Simulation summary

When a sheet of TiSnS2Se2 (Cm) (1 layer) is calculated with LDA (remark: doubtful: it includes the strain energy of another functional's geometry), the enthalpy of formation is -0.7 eV atom⁻¹.
We ran PBEsol on TaRe2 (I4/mmm) and found that its enthalpy of formation is -0.1 eV atom⁻¹.
When NiSi (Pmmn) is calculated with SevenNet-0 (machine-learned potential) (remark: doubtful: it relaxed to a cell whose proportions differ from the given one's by over 8%), the enthalpy of formation is -0.5 eV atom⁻¹. When NiSi (Pnma) is measured, the formation enthalpy is -86.3 kJ/mol.
When ordered In0.25Ga0.75As (P3m1) is calculated with PBEsol, the enthalpy of formation is -0.2 eV atom⁻¹.
We ran LDA on V3BiSb (R-3m) and found that its enthalpy of formation is 0.0 eV atom⁻¹.
When beta-FeB is calculated with PBEsol, the enthalpy of formation is -0.4 eV atom⁻¹. Measurements on it find a formation enthalpy of -17 kcal/mol (298 K).
When ordered Mo0.25W0.75Te2 (Pm) is calculated with PBE (remark: doubtful: it includes the strain energy of another functional's geometry), the enthalpy of formation is -0.1 eV atom⁻¹.
We ran PET-OMAD-S (machine-learned potential) on NbW2Si6 (Fmmm) and found that its enthalpy of formation is -0.5 eV atom⁻¹.
When Hf2ZrS2Se2Te2 (C2) is calculated with r2SCAN+D3(BJ), the enthalpy of formation is -1.5 eV atom⁻¹.
We ran PBEsol on Hf4Ti3IrSi8 (Pm) and found that its enthalpy of formation is -0.8 eV atom⁻¹.
We ran revTPSS on a sheet of Ge3Sb6Se2STe9 (remark: doubtful: it includes the strain energy of another functional's geometry) and found that its enthalpy of formation is -0.1 eV atom⁻¹.
We ran PBEsol+SOC on LaPd2Ge2 (I4/mmm) (remark: doubtful: it includes the strain energy of another functional's geometry) and found that its enthalpy of formation is -0.9 eV atom⁻¹.